First-principles data

rhombohedral BiSbSe3 [R3m, No. 160], freestanding sheet, thickness 1 layer by DFT-HSE06 -> calculated bandgap 1.2 eV
W7Ta [P-4m2] by DFT (LDA) -> average DOS within approximately ±0.4 eV of the Fermi level 0.465 states/eV per atom
Cd3Zn2S3Se2 [Cm], Sb substituting for S (next to 1 Cd and 3 Zn), 1 in 9 by DFT-r2SCAN -> net spin magnetic moment per cell 1 μB, maximum site-projected spin moment 0.245 μB
orthorhombic ordered W0.5Mo0.5 [Imma, No. 74], (001) surface plane, film thickness 4.4 Å by DFT-r2SCAN -> WF 4.5 eV
trigonal ordered MoSe1.5Te0.5 [P3m1, No. 156], ε_biaxial = -1.5%, strain plane (0001) by PBE+D2 -> calculated largest gap near EF 0.603 eV, calculated HOMO-LUMO energy gap ΔEHL 0.603 eV [experiment: MoSe1.5Te0.5 (alloy, P63/mmc): optical gap 1.42 eV (1 layer, photoluminescence peak)]
Tl4In3GaSe8 [P-42m] by DFT-PBEsol -> average volume per atom 27 Å3/atom
cubic manganese (Mn) [Fm-3m, No. 225], (110) surface plane, film thickness 13.5 Å by DFT-PBE (remark: doubtful) -> WF 4.4 eV [experiment: Mn (I-43m): work function 3.8 eV (photoelectric)]
trigonal Bi2Se [P-3m1, No. 164], (10-10) surface plane, film thickness 10.8 Å by DFT-PBEsol -> nearest-neighbor distance averaged over all atoms 2.902 Å, film thickness (nucleus to nucleus) 10.33 Å, separation of the closest pair of atoms 2.699 Å
Mg3Bi [Pm-3m], (111) surface, 13.2 Å film by DFT-PBEsol -> γ_surf 0.5 J/m^2
trigonal C3Ta2Ti [P-3m1, No. 164], B substitutional on C (next to 6 Ta), sublattice concentration 1/12 by DFT-PBEsol -> average DOS within approximately ±0.4 eV of the Fermi level 0.305 states/eV per atom
trigonal Al3Ga2InP6 [P31m, No. 157] by DFT-PBEsol -> hole eff. mass (directional harmonic avg.) 0.309 m_0, arithmetic mean of the Voigt and Reuss shear moduli 44.01 GPa, Hill Young's modulus EH 112.2 GPa, ω_max(Γ) of the simulation cell 423.2 cm^-1, energy of mixing ΔE_mix (reference states: InAlP2 and GaAlP2, both in space group P3m1) -5.484 meV/atom, Poisson's ratio (Hill) 0.274
tetragonal B2NP [P4/mmm, No. 123] by GFN1-xTB (tight binding) -> average volume per atom 8 Å3/atom
NiRhCuAl [Pmm2], (110) surface, 6.4 Å film by DFT-r2SCAN -> average DOS within approximately ±0.2 eV of the Fermi level 0.784 states/eV per atom
tetragonal Ga2InP3 [I-4m2, No. 119], Ge substitutional on Ga, sublattice concentration 1/10 by LAK -> calculated largest gap near EF 1.747 eV, calculated HOMO-LUMO energy gap ΔEHL 0.000 eV
trigonal ordered Sn0.25Si0.75 [P3m1, No. 156], neutral Sn interstitial, in the tin-rich limit, using a cell of 36 atoms by DFT-PBE (remark: doubtful) -> formation energy E_f 2.3 eV
trigonal ordered In0.5Ga0.5Se [P-3m1, No. 164] by PET-MAD-S 1.6+D3(BJ) (machine-learned potential) -> arithmetic mean of the Voigt and Reuss shear moduli 17.48 GPa, Hill Young's modulus EH 44.08 GPa, C11 80.62 GPa, C12 24.09 GPa, C13 10.98 GPa, C33 41.70 GPa